Computed values

Compound, Space group, Functional, Remark, Average volume per atom [Å³/atom], measured
trigonal ordered Sn0.75Si0.25C, P3m1, DFT (PBEsol), -, 14.4, -
CaMgCr4O8, F-43m, rigid-ion Morse (force field), not the ground state, 11.4, -
monoclinic ordered Sn0.5Si0.5O2, P2, DFT (PBEsol), -, 14.9, -
cubic ordered Mo0.25W0.75O3, Im-3m, DFT (PBE), -, 14.0, -
tetragonal NiCoFe2, P4/mmm, DFT (PBEsol), -, 11.0, -
orthorhombic hafnium germanate (HfGeO4), Cmmm, MACE-MPA-0 (machine-learned potential), -, 11.2, HfGeO4 (I41/a): volume 10.34 Å³/atom (diffraction)
cubic ordered GaAs0.75P0.25, P-43m, GFN1-xTB (tight binding), -, 23.6, -
zinc-blende aluminum nitride, -, PW91, -, 10.7, AlN (P63mc): volume 10.43 Å³/atom (diffraction)
SiSn, Cm, DFT (PBEsol), -, 26.7, -
orthorhombic MoW5, Cmmm, EAM (force field), -, 15.8, -
Au2O3, Fdd2, SevenNet-0 (machine-learned potential), -, 14.2, volume 12.95 Å³/atom (diffraction)
CoPtO2 delafossite, -, SevenNet-0 (machine-learned potential), -, 10.6, -
orthorhombic AlGa2As3, Imm2, r2SCAN+D3(BJ)-ATM, -, 22.5, -
ZrSi4GeN8, I-4, PET-MAD-S 1.6 (machine-learned potential), -, 10.7, -
anatase-type zirconia, -, DFT (PBE), -, 14.6, ZrO2 (P21/c): volume 11.88 Å³/atom (diffraction)
monoclinic Ge3Sn2SiN8, C2, DFT (PBE), -, 12.5, -